r2SCAN+U gives MnBr2 (manganese dibromide) (space group No. 58) a max. atomic moment of 4.55 Bohr magnetons, a magnetisation μ0M of 0.00 T and a FM stabilisation energy against the most favourable competing order of -25 meV per magnetic atom. Measurements on MnBr2 (CdI2 type, P-3m1) find an ordered moment of 5 μB (for Mn).
DFT (r2SCAN) gives Heusler MnRu2Ge a max. atomic moment of 3.37 Bohr magnetons, a magnetisation μ0M of 0.00 T, a magnitude of the spin polarization at the Fermi level of 0.0 % and a FM stabilisation energy against the most favourable competing order of -77 meV per magnetic atom. Measurements on it find an ordered moment of 3.8 μB (for Mn, neutron diffraction).
DFT (r2SCAN) predicts that Fe6As2P (space group Amm2) has a max. atomic moment of 2.88 Bohr magnetons, a magnetisation μ0M of 0.00 T, a magnitude of the spin polarization at the Fermi level of 0.0 % and a FM stabilisation energy against the most favourable competing order of -43 meV per magnetic atom.
DFT (r2SCAN) predicts that NiKAsO4 (space group No. 148) has a max. atomic moment of 1.66 Bohr magnetons, a magnetisation μ0M of 0.00 T and a FM stabilisation energy against the most favourable competing order of -5 meV per magnetic atom. Measurements on it find an ordered moment of 1.8 μB (for Ni, neutron powder diffraction).